Calculated properties

a learned potential, on a structure that the potential relaxed and DFT didn't gives Mn$_7$O$_{16}$H$_6$ (Pm, monoclinic) a volume by a learned potential, on a structure that it relaxed and DFT didn't of 8.57 Å³ per atom, a formation energy by a learned potential, on a structure that it relaxed and DFT didn't of -1.586 eV per atom and an energy above rivals by a learned potential, on a structure that it relaxed and DFT didn't of 64 meV per atom.
a learned potential, on a structure that the potential relaxed and DFT didn't predicts that ScNi$_4$Be$_8$ (I4/mmm, tetragonal) has a volume by a learned potential, on a structure that it relaxed and DFT didn't of 10.05 Å³ per atom, a formation energy by a learned potential, on a structure that it relaxed and DFT didn't of -0.243 eV per atom and an energy above rivals by a learned potential, on a structure that it relaxed and DFT didn't of 129 meV per atom.
a learned potential, on a structure that the potential relaxed and DFT didn't gives CoPd$_{11}$Tl$_4$BH (P4/mmm, tetragonal) a volume by a learned potential, on a structure that it relaxed and DFT didn't of 14.56 Å³ per atom, a formation energy by a learned potential, on a structure that it relaxed and DFT didn't of -0.281 eV per atom and an energy above rivals by a learned potential, on a structure that it relaxed and DFT didn't of 54 meV per atom.
a learned potential, on a structure that the potential relaxed and DFT didn't gives Ti$_9$OsCuTe (P$\bar{1}$, triclinic) a volume by a learned potential, on a structure that it relaxed and DFT didn't of 16.48 Å³ per atom, a formation energy by a learned potential, on a structure that it relaxed and DFT didn't of -0.239 eV per atom and an energy above rivals by a learned potential, on a structure that it relaxed and DFT didn't of 49 meV per atom.
a learned potential, on a structure that the potential relaxed and DFT didn't gives WP (I4$_1$md, tetragonal) a volume by a learned potential, on a structure that it relaxed and DFT didn't of 14.38 Å³ per atom, a formation energy by a learned potential, on a structure that it relaxed and DFT didn't of -0.373 eV per atom and an energy above rivals by a learned potential, on a structure that it relaxed and DFT didn't of 45 meV per atom. As measured, WP (Pnma) has a volume of 14.39 Å³/atom (diffraction).
a learned potential, on a structure that the potential relaxed and DFT didn't predicts that IrO$_3$H$_3$ (P2$_1$2$_1$2$_1$, orthorhombic) has a volume by a learned potential, on a structure that it relaxed and DFT didn't of 7.44 Å³ per atom, a formation energy by a learned potential, on a structure that it relaxed and DFT didn't of -0.964 eV per atom and an energy above rivals by a learned potential, on a structure that it relaxed and DFT didn't of 38 meV per atom.
a learned potential, on a structure that the potential relaxed and DFT didn't predicts that Sc2B3C (Imm2) has a volume by a learned potential, on a structure that it relaxed and DFT didn't of 9.33 Å³ per atom, a formation energy by a learned potential, on a structure that it relaxed and DFT didn't of -0.797 eV per atom and an energy above rivals by a learned potential, on a structure that it relaxed and DFT didn't of 15 meV per atom.
a learned potential, on a structure that the potential relaxed and DFT didn't predicts that Li$_3$WO$_5$H (P$\bar{1}$, triclinic) has a volume by a learned potential, on a structure that it relaxed and DFT didn't of 8.98 Å³ per atom, a formation energy by a learned potential, on a structure that it relaxed and DFT didn't of -2.200 eV per atom and an energy above rivals by a learned potential, on a structure that it relaxed and DFT didn't of 20 meV per atom.
a learned potential, on a structure that the potential relaxed and DFT didn't predicts that Nb$_3$Co$_5$Sb$_4$ (P$\bar{4}$3m, cubic) has a volume by a learned potential, on a structure that it relaxed and DFT didn't of 17.05 Å³ per atom, a formation energy by a learned potential, on a structure that it relaxed and DFT didn't of -0.267 eV per atom and an energy above rivals by a learned potential, on a structure that it relaxed and DFT didn't of 83 meV per atom.
a learned potential, on a structure that the potential relaxed and DFT didn't gives LaMn$_3$B$_2$ (P6/mmm, hexagonal) a volume by a learned potential, on a structure that it relaxed and DFT didn't of 12.80 Å³ per atom, a formation energy by a learned potential, on a structure that it relaxed and DFT didn't of -0.166 eV per atom and an energy above rivals by a learned potential, on a structure that it relaxed and DFT didn't of 141 meV per atom.
a learned potential, on a structure that the potential relaxed and DFT didn't gives Sc$_2$SnSe$_5$ (Pbam, orthorhombic) a volume by a learned potential, on a structure that it relaxed and DFT didn't of 21.41 Å³ per atom, a formation energy by a learned potential, on a structure that it relaxed and DFT didn't of -1.240 eV per atom and an energy above rivals by a learned potential, on a structure that it relaxed and DFT didn't of 147 meV per atom.
a learned potential, on a structure that the potential relaxed and DFT didn't predicts that BaCaYAlO$_5$ (Ima2, orthorhombic) has a volume by a learned potential, on a structure that it relaxed and DFT didn't of 13.26 Å³ per atom, a formation energy by a learned potential, on a structure that it relaxed and DFT didn't of -3.489 eV per atom and an energy above rivals by a learned potential, on a structure that it relaxed and DFT didn't of 50 meV per atom.
a learned potential, on a structure that the potential relaxed and DFT didn't gives NiPt$_4$H$_5$ (I$\bar{4}$, tetragonal) a volume by a learned potential, on a structure that it relaxed and DFT didn't of 8.88 Å³ per atom, a formation energy by a learned potential, on a structure that it relaxed and DFT didn't of 0.146 eV per atom and an energy above rivals by a learned potential, on a structure that it relaxed and DFT didn't of 190 meV per atom.
a learned potential, on a structure that the potential relaxed and DFT didn't gives MnHfTi$_2$N$_3$ (P4/nmm, tetragonal) a volume by a learned potential, on a structure that it relaxed and DFT didn't of 10.55 Å³ per atom, a formation energy by a learned potential, on a structure that it relaxed and DFT didn't of -1.503 eV per atom and an energy above rivals by a learned potential, on a structure that it relaxed and DFT didn't of 68 meV per atom.
a learned potential, on a structure that the potential relaxed and DFT didn't gives Pd$_2$VSe$_2$ (Ibam, orthorhombic) a volume by a learned potential, on a structure that it relaxed and DFT didn't of 16.46 Å³ per atom, a formation energy by a learned potential, on a structure that it relaxed and DFT didn't of -0.444 eV per atom and an energy above rivals by a learned potential, on a structure that it relaxed and DFT didn't of 110 meV per atom.
a learned potential, on a structure that the potential relaxed and DFT didn't predicts that LaCo2 (I41/amd) has a volume by a learned potential, on a structure that it relaxed and DFT didn't of 19.17 Å³ per atom, a formation energy by a learned potential, on a structure that it relaxed and DFT didn't of -0.004 eV per atom and an energy above rivals by a learned potential, on a structure that it relaxed and DFT didn't of 41 meV per atom.
a learned potential, on a structure that the potential relaxed and DFT didn't gives BiNbO$_4$ (C222$_1$, orthorhombic) a volume by a learned potential, on a structure that it relaxed and DFT didn't of 17.58 Å³ per atom, a formation energy by a learned potential, on a structure that it relaxed and DFT didn't of -2.057 eV per atom and an energy above rivals by a learned potential, on a structure that it relaxed and DFT didn't of 183 meV per atom. In the lab, BiNbO4 (P-1) shows a volume of 13.55 Å³/atom (diffraction).
a learned potential, on a structure that the potential relaxed and DFT didn't predicts that FeInWO$_6$ (P321, trigonal) has a volume by a learned potential, on a structure that it relaxed and DFT didn't of 11.29 Å³ per atom, a formation energy by a learned potential, on a structure that it relaxed and DFT didn't of -1.994 eV per atom and an energy above rivals by a learned potential, on a structure that it relaxed and DFT didn't of 11 meV per atom.
a learned potential, on a structure that the potential relaxed and DFT didn't predicts that MgAuAl$_4$ (Cmcm, orthorhombic) has a volume by a learned potential, on a structure that it relaxed and DFT didn't of 18.03 Å³ per atom, a formation energy by a learned potential, on a structure that it relaxed and DFT didn't of -0.179 eV per atom and an energy above rivals by a learned potential, on a structure that it relaxed and DFT didn't of 78 meV per atom.
a learned potential, on a structure that the potential relaxed and DFT didn't gives LiAlB4C4 (R3m) a volume by a learned potential, on a structure that it relaxed and DFT didn't of 9.43 Å³ per atom, a formation energy by a learned potential, on a structure that it relaxed and DFT didn't of -0.181 eV per atom and an energy above rivals by a learned potential, on a structure that it relaxed and DFT didn't of 64 meV per atom.
a learned potential, on a structure that the potential relaxed and DFT didn't predicts that BaB$_3$C$_2$N (Cmcm, orthorhombic) has a volume by a learned potential, on a structure that it relaxed and DFT didn't of 13.32 Å³ per atom, a formation energy by a learned potential, on a structure that it relaxed and DFT didn't of -0.629 eV per atom and an energy above rivals by a learned potential, on a structure that it relaxed and DFT didn't of 1 meV per atom.
a learned potential, on a structure that the potential relaxed and DFT didn't predicts that Hf$_2$CdB$_3$ (P$\bar{3}$m1, trigonal) has a volume by a learned potential, on a structure that it relaxed and DFT didn't of 12.71 Å³ per atom, a formation energy by a learned potential, on a structure that it relaxed and DFT didn't of -0.817 eV per atom and an energy above rivals by a learned potential, on a structure that it relaxed and DFT didn't of 8 meV per atom.
a learned potential, on a structure that the potential relaxed and DFT didn't gives BiCuO$_3$ (R3m, rhombohedral) a volume by a learned potential, on a structure that it relaxed and DFT didn't of 11.70 Å³ per atom, a formation energy by a learned potential, on a structure that it relaxed and DFT didn't of -0.783 eV per atom and an energy above rivals by a learned potential, on a structure that it relaxed and DFT didn't of 145 meV per atom.
a learned potential, on a structure that the potential relaxed and DFT didn't predicts that WRe$_8$Ge (Amm2, orthorhombic) has a volume by a learned potential, on a structure that it relaxed and DFT didn't of 14.70 Å³ per atom, a formation energy by a learned potential, on a structure that it relaxed and DFT didn't of 0.083 eV per atom and an energy above rivals by a learned potential, on a structure that it relaxed and DFT didn't of 87 meV per atom.
a learned potential, on a structure that the potential relaxed and DFT didn't predicts that SrCuIn4 (Cmcm) has a volume by a learned potential, on a structure that it relaxed and DFT didn't of 23.69 Å³ per atom, a formation energy by a learned potential, on a structure that it relaxed and DFT didn't of -0.307 eV per atom and an energy above rivals by a learned potential, on a structure that it relaxed and DFT didn't of -3 meV per atom.
a learned potential, on a structure that the potential relaxed and DFT didn't predicts that Ag$_2$SiAs (C2/m, monoclinic) has a volume by a learned potential, on a structure that it relaxed and DFT didn't of 18.49 Å³ per atom, a formation energy by a learned potential, on a structure that it relaxed and DFT didn't of 0.126 eV per atom and an energy above rivals by a learned potential, on a structure that it relaxed and DFT didn't of 175 meV per atom.
a learned potential, on a structure that the potential relaxed and DFT didn't predicts that Cu$_2$Be$_3$Te$_2$ (P$\bar{3}$m1, trigonal) has a volume by a learned potential, on a structure that it relaxed and DFT didn't of 16.32 Å³ per atom, a formation energy by a learned potential, on a structure that it relaxed and DFT didn't of 0.016 eV per atom and an energy above rivals by a learned potential, on a structure that it relaxed and DFT didn't of 347 meV per atom.
a learned potential, on a structure that the potential relaxed and DFT didn't predicts that MgCoSb$_2$ (Pnma, orthorhombic) has a volume by a learned potential, on a structure that it relaxed and DFT didn't of 20.19 Å³ per atom, a formation energy by a learned potential, on a structure that it relaxed and DFT didn't of -0.208 eV per atom and an energy above rivals by a learned potential, on a structure that it relaxed and DFT didn't of 125 meV per atom.
a learned potential, on a structure that the potential relaxed and DFT didn't gives AgAlTi2O6 (Immm) a volume by a learned potential, on a structure that it relaxed and DFT didn't of 13.47 Å³ per atom, a formation energy by a learned potential, on a structure that it relaxed and DFT didn't of -2.798 eV per atom and an energy above rivals by a learned potential, on a structure that it relaxed and DFT didn't of 66 meV per atom.
a learned potential, on a structure that the potential relaxed and DFT didn't gives CdMnTiO$_4$ (Pnma, orthorhombic) a volume by a learned potential, on a structure that it relaxed and DFT didn't of 13.11 Å³ per atom, a formation energy by a learned potential, on a structure that it relaxed and DFT didn't of -2.334 eV per atom and an energy above rivals by a learned potential, on a structure that it relaxed and DFT didn't of 76 meV per atom.
a learned potential, on a structure that the potential relaxed and DFT didn't gives InAl$_2$BS$_6$ (P3$_1$, trigonal) a volume by a learned potential, on a structure that it relaxed and DFT didn't of 19.67 Å³ per atom, a formation energy by a learned potential, on a structure that it relaxed and DFT didn't of -0.944 eV per atom and an energy above rivals by a learned potential, on a structure that it relaxed and DFT didn't of 34 meV per atom.
a learned potential, on a structure that the potential relaxed and DFT didn't predicts that K$_2$NiP (Cmcm, orthorhombic) has a volume by a learned potential, on a structure that it relaxed and DFT didn't of 25.06 Å³ per atom, a formation energy by a learned potential, on a structure that it relaxed and DFT didn't of -0.301 eV per atom and an energy above rivals by a learned potential, on a structure that it relaxed and DFT didn't of 61 meV per atom.